DFT results

Measurements on CdSe (P63mc) find a volume of 28.05 Å³/atom (diffraction).
Q: What does DFT-LDA give for cadmium(II) selenide in Fm-3m?
A: The volume is 21 Å³ per atom.

Q: What does DFT-LDA give for MnFeTe2 in P-4m2?
A: The density of states within about 0.2 eV of the Fermi level is 0.485 states/eV per atom, the mean Fermi velocity is 4.091 10⁵ m/s, the spin polarisation near the Fermi level is 40.13 % and the largest spin moment on one atom is 2.474 μB.

Task: estimate the r2SCAN meta-GGA result for the (111) L12 NbZn3 surface in Pm-3m (9.1 Å thick film) (remark: doubtful: it includes the strain energy of another functional's geometry).
Answer: surface energy 2.0 J/m²

Task: estimate the r2SCAN meta-GGA result for silver on the ruthenium site in HfRu in Cmmm ((110)-oriented, in-plane biaxial strain of -2%, 1 of 16 sites doped).
Answer: density of states within about 0.4 eV of the Fermi level 0.306 states/eV per atom

Task: estimate the DFT (PBE) result for a (10-10) film of InP (about 10 Å thick, with N for the outermost P).
Answer: mean distance to the nearest neighbour 2.593 Å, height between the outermost atoms 7.201 Å and distance from a replaced site to the nearest atom of the rest of the film 2.451 Å

Q: What does PBE+D3(BJ) give for a 2D form of Bi2Sb4Te9 in C2/m (1L)?
A: The computed band gap is 0.8 eV.

Task: estimate the r2SCAN+rVV10 result for AlNbN2 in R-3m (remark: doubtful).
Answer: mean Fermi velocity 4.924 10⁵ m/s

Q: What does WC give for the (110) CuSn4 surface in Ccce (8.3 Å thick film)?
A: The work function is 4.0 eV.

Q: What does DFT-LDA give for TiMoTe4 in P-6m2?
A: The density of states within about 0.4 eV of the Fermi level is 0.429 states/eV per atom.

Task: estimate the PW91 result for the (11-20) surface of RbLi4La in P6/mmm (7.8 Å film).
Answer: density of states within about 0.2 eV of the Fermi level 0.792 states/eV per atom

In the lab, Cu (Fm-3m) shows a work function of 4.7 eV (photoelectric).
Q: What does PBEsol+D3(BJ) give for the (0001) surface of 4H-Cu in P63/mmc (14.5 Å film) (remark: doubtful: the k-mesh, or the interpolation on it, may be too coarse)?
A: The work function is 5.0 eV.

Task: estimate the HSEsol result for a sheet of GeCr2SiTe6 in R3 (1 layer).
Answer: electron affinity 4.2 eV